Computed values

| Crystal | Symmetry | Case | Functional | Volume per atom [Å3/atom] | measured |
|---|---|---|---|---|---|
| La4ZnTe3 | Pm-3m | - | r2SCAN+rVV10 | 33.1 | - |
| Ca2SnO4 | Pbam | - | DFT (r2SCAN) | 13.0 | volume 13.02 Å³/atom (diffraction) |
| KNaGeO3 | Pna21 | - | DFT (r2SCAN) | 14.6 | - |
| Bi12MnIn3O28 | P1 | - | r2SCANh | 14.3 | - |
| Rb2LiTbCl6 | Fm-3m | - | r2SCAN+rVV10 | 27.1 | - |
| ScIr2In | P4/mmm | - | DFT (r2SCAN) | 16.5 | - |
| Ta26Cu | Im-3m | no spin | DFT (r2SCAN) | 17.9 | - |
| Ca9Si5 | P63/m | - | DFT (r2SCAN) | 27.2 | - |
| Sc5Si6 | Cmmm | - | r2SCAN+rVV10 | 17.6 | - |
| Pb3TiO6 | Cmc21 | - | r2SCAN+rVV10 | 15.2 | - |
| Mo2CrB2 | P4/mbm | - | DFT (r2SCAN) | 10.6 | - |
| Ti7Ta8CoC16 | P-1 | - | DFT (r2SCAN) | 10.6 | - |
| SrIr4Bi12 | Im-3 | - | r2SCAN+rVV10 | 27.5 | - |
| BaV8O21 | P-1 | - | hybrid DFT (HSE06) | 13.3 | - |
| Li7Sr3 | P4/mbm | no spin | r2SCAN+rVV10 | 31.8 | - |
| L12 TiAl3 | - | - | r2SCAN+rVV10 | 15.4 | - |
| NiGaSn | F-43m | - | DFT (r2SCAN) | 17.2 | - |
| Ti4BeN2 | Cmcm | - | DFT (PBEsol) | 11.4 | - |
| PrRhSi2 | Cmcm | - | DFT (r2SCAN) | 18.9 | - |
| Ni2CrS4 | C2/m | - | DFT (r2SCAN) | 15.5 | - |
| CaGeO3 | P21/c | - | DFT (r2SCAN) | 13.5 | CaGeO3 (Pnma): volume 10.32 Å³/atom (diffraction) |
| WGe2 | P6222 | - | DFT (r2SCAN) | 15.1 | - |
| Pd9Si2 | Pnma | - | DFT (r2SCAN) | 14.6 | - |
| LiScW2O8 | C2/c | - | DFT (r2SCAN) | 11.3 | - |